According to LDA, Cd3Ga2SnO8 (Cm) (+1.2% biaxial strain in the (001) plane) has an electron band mass of 0.16 m_e.
According to WC, half-Heusler BiCoHf (remark: without LO-TO splitting) has a highest phonon wavenumber at q = 0 (without LO–TO splitting) of 219 cm-1.
At the rSCAN level, LiScF4 (R-3m) (remark: doubtful) shows an electron band mass of 8.06 m_e.
At the r2SCAN level, orthorhombic O9Pb3Ti2Zr (Pmm2) (under biaxial strain of +1% in the (100) plane) shows a strain energy of 1.183 meV atom⁻¹ and a mean in-plane normal stress in the tension-positive convention of 1.640 GPa.
According to PBE, cubic HgPd2Ti (Fm-3m) (in the TiPd2Zn lattice) has a DOS within ~0.2 eV of EF of 0.767 states/eV per atom and an average electron speed at the Fermi level of 3.702 10⁵ m/s.
According to PET-OMat-S+D3(BJ) (machine-learned potential), triclinic Ge3N16Si6Sn3 (P1) (under biaxial strain of -2.25% in the (010) plane) has a strain energy of 13.42 meV atom⁻¹ and a mean in-plane normal stress in the tension-positive convention of -7.855 GPa.
At the PBE level, a 2D sheet of NbSe2 (-1.5% in-plane biaxial strain) shows a calculated VBM–CBM gap of 0.00 eV.
According to PBEsol, L11 CuPt (under biaxial strain of +2% in the (0001) plane) has a DOS within ~0.2 eV of EF of 0.500 states/eV per atom and an average electron speed at the Fermi level of 6.401 10⁵ m/s.
At the PBE level, monoclinic C5Ca4Fe3 (C2/m) shows an E_f of 0.00 eV atom⁻¹.
According to PBEsol, a sheet of Zr2HfSnTe8 (+0.8% biaxial strain in its plane) has a vacuum work function of 5.18 eV.
According to PBE+D3(BJ), trigonal Se (P3_121) has an elastic modulus C33 of 98.39 GPa, an elastic modulus C44 of 37.37 GPa and a Poisson's ratio from the Hill-averaged bulk and shear moduli of 0.220. As measured, it has a C33 of 76.1 GPa (trigonal, single crystal, 298 K), a C44 of 14.9 GPa (hexagonal, single crystal, 300 K) and a Poisson's ratio of 0.27 (from measured elastic constants, ultrasonic).
According to PET-MAD-S 1.6 (machine-learned potential), orthorhombic As3Ga2In4Sb3 (Amm2) (at 1.5 gigapascals) has a volume of 24.1 Å³/atom.
At the PBEsol level, hexagonal BiNa3 (P6_3/mmc) (remark: without LO-TO splitting) shows a highest phonon wavenumber at q = 0 (without LO–TO splitting) of 185 cm-1.
According to PBE, a 2D sheet of GaInSSe (uniaxially strained in-plane by +4.8%, normal to a shortest lattice vector, remaining dimensions unchanged) has a strain energy of 11.34 meV atom⁻¹ and a uniaxial membrane stress (negative in compression) of 2.462 N/m.
At the HSE06@PBE level, orthorhombic O5Ta2 (Cmmm) (under biaxial strain of +1% in the (100) plane) shows a calculated VBM–CBM gap of 3.97 eV. In the lab, unstrained O5Ta2 (phase not stated) shows a band gap of 4.0 eV (approximate).
At the PET-OMAD-S (machine-learned potential) level, reidite (O4SiZr) (under biaxial strain of +2% in the (100) plane) shows a volume of 10.0 Å³/atom. As measured, unstrained O4SiZr (I41/a) has a volume of 9.81 Å³/atom (diffraction).